Computed values

orthorhombic vanadia (Pmmn, orthorhombic) (+1.5% equibiaxial strain in (100)) was studied in DFT (PBEsol), where its V/N equals 13 Å3/atom. In experiments on unstrained V2O5 (Pmmn), the volume is 12.80 Å³/atom (292 K, diffraction).

Within vdW-DF2, Cs₂GeCl₅Br (I4mm, tetragonal) (uniaxial strain ∥ [110]: +0.8%) is found to have a V/N of 33 Å3/atom.

Within DFT (PBEsol), Lu₃CuO₆ (P1̄, triclinic) (uniaxial strain ∥ [100]: +1%) is found to have a V/N of 12 Å3/atom.

Within PBEsol+D3, InGaSSe2 (R3m) is found to have a V/N of 24 Å3/atom.